* LiMg14O16Sb (space group P4/mmm, tetragonal), +0.75% biaxial strain in the (110) plane: PET-OMAD-S (machine-learned potential) volume 10.0 Å³/atom
* FeB-type SiTi (space group Pnma, orthorhombic), at 10 GPa: PBE volume 14.0 Å³/atom
* GeMgSi (space group R3m, rhombohedral): PBE volume 20.4 Å³/atom
* cotunnite (PbCl2) (space group Pnma): PET-OMat-S (machine-learned potential) volume 28.2 Å³/atom [experiment: volume 25.91 Å³/atom (diffraction)]
* MgCd3Cu2O6 (space group P3m1), +0.8% biaxial strain in the (0001) plane: PBEsol volume 13.5 Å³/atom
* Fe2PI (space group P-6m2): revPBE volume 18.3 Å³/atom
* CuP2BiSe6 (space group P-31c), -0.75% uniaxial strain along [11-20]: PBE+D3(BJ) volume 23.8 Å³/atom [experiment: unstrained CuP2BiSe6 (P-31c): volume 24.57 Å³/atom (293 K, diffraction)]
* CdZnS2 (space group P3m1): PET-OMat-S+D3(BJ) (machine-learned potential) volume 22.2 Å³/atom
* CrFe2Hf (space group P4/mmm, tetragonal): PET-MAD-S 1.6 (machine-learned potential) volume 13.0 Å³/atom
* O3W (space group Pm-3m, cubic), +0.75% biaxial strain in the (110) plane: PBE volume 14.2 Å³/atom [experiment: unstrained O3W (P21/c): volume 13.22 Å³/atom (diffraction)]
* Mo3W5 (space group P2, monoclinic), at 8 GPa: r2SCAN volume 15.5 Å³/atom
* S3SeW2 (space group P2/m, monoclinic): PBE+D3(BJ) volume 18.0 Å³/atom
* M'-O4TaY, +2.4% biaxial strain in the (010) plane: PBEsol volume 12.4 Å³/atom [experiment: unstrained O4TaY (P2/c): volume 12.25 Å³/atom (diffraction)]
* 8H-CSi (space group P63mc, hexagonal): Vashishta (force field) volume 10.3 Å³/atom [experiment: volume 10.34 Å³/atom (8-layer polytype, diffraction)]
* NaLiNb2O6 (space group R3), +0.5% biaxial strain in the (10-10) plane: PET-OMAD-S (machine-learned potential) volume 11.5 Å³/atom
* GeH (space group P-3m1, trigonal): rev-vdW-DF2 (remark: doubtful: two programs disagree under rev-vdW-DF2) volume 17.7 Å³/atom
* CrNbS4 (space group Cmmm, orthorhombic): PET-OMat-S (machine-learned potential) volume 19.3 Å³/atom
* CaCo2Ge2 (space group I4/mmm): LDA volume 15.3 Å³/atom
* HfS2Se2Sn (space group P3m1, trigonal), at 4 GPa: MACE-MPA-0+D3(BJ) (machine-learned potential) volume 21.5 Å³/atom
* AlFe3NaSi (space group Immm, orthorhombic): PBE volume 14.7 Å³/atom
* MoTa2VO8 (space group Cm), -1% biaxial strain in the (001) plane: PBE volume 13.1 Å³/atom
* In4NPAs2 (space group R3m): GFN1-xTB (tight binding) volume 24.5 Å³/atom
* MoS2Se2Sn (space group P3m1, trigonal), -0.75% biaxial strain in the (0001) plane: rVV10 volume 22.1 Å³/atom
* GeS2Se6Sn3 (space group P-3m1, trigonal): PBE+D3(BJ) volume 23.9 Å³/atom
* wurtzite GaAs (space group P63mc): GFN1-xTB (tight binding) volume 24.1 Å³/atom [experiment: GaAs (F-43m): volume 22.59 Å³/atom (diffraction)]
* BaSrF4 (space group Imma): SevenNet-0+D3(BJ) (machine-learned potential) volume 18.5 Å³/atom
* HfO2 (space group Pca21), -1.6% uniaxial strain along [010]: PBEsol volume 10.8 Å³/atom [experiment: unstrained HfO2 (P21/c): volume 11.53 Å³/atom (diffraction)]
* AlGaN2 (space group P3m1, trigonal), -1% biaxial strain in the (0001) plane: PET-OMAD-S+D3(BJ) (machine-learned potential) volume 10.6 Å³/atom
* rocksalt CV: r2SCAN volume 8.9 Å³/atom [experiment: volume 9.14 Å³/atom (diffraction)]
* Co2Ni3Si10 (space group I4/mmm, tetragonal): PET-OMat-S (machine-learned potential) volume 13.0 Å³/atom
* AuBr (space group P42/ncm, tetragonal): PET-MAD-S 1.6+D3(BJ) (machine-learned potential) volume 27.3 Å³/atom [experiment: volume 28.02 Å³/atom (diffraction)]
* MnSn2 (space group I4/mcm, tetragonal): PET-OMat-S (machine-learned potential) volume 19.3 Å³/atom [experiment: volume 20.13 Å³/atom (diffraction)]